Simulation summary

- Sc2TeS [R3m]: DFT (LDA) volume 19.6 Å^3/atom
- CdGeN2 [I-42d]: DFT (LDA) volume 12.8 Å^3/atom
- Al2 Ta1 [P4/nmm]: mBEEF volume 17.2 Å^3/atom
- Cu1 Ni1 Ru1 Ta1 [Pmmm]: MS0 volume 13.0 Å^3/atom
- Br2 H1 K1 [R$\bar{3}$m], -1.2% uniaxial deformation along [1$\bar{1}$00]: DFT (r2SCAN) volume 36.3 Å^3/atom
- TaNb2WP4 [Pmm2]: hybrid DFT (HSE06) volume 15.2 Å^3/atom
- ordered Sn$_{0.25}$Ge$_{0.125}$Si$_{0.625}$ [Pm]: DFT (r2SCAN) volume 23.9 Å^3/atom
- CrSeTe [P3m1]: rVV10 volume 23.9 Å^3/atom
- Mo1 Te8 Ti1 W2 [P$\bar{6}$m2], +1.5% uniaxial deformation along [11$\bar{2}$0]: r²SCAN+rVV10 volume 26.4 Å^3/atom
- wurtzite AlAs, -1.2% uniaxial deformation along [0001]: GFN1-xTB (tight binding) volume 21.6 Å^3/atom; vs experimental value: unstrained AlAs (F-43m): volume 22.67 Å³/atom (diffraction)
- Cd2PdPtH8 [C2/m]: hybrid DFT (HSE06) volume 10.1 Å^3/atom
- F3 Li3 O3 W1 [R3]: PET-OMAD-S (machine-learned potential) volume 10.3 Å^3/atom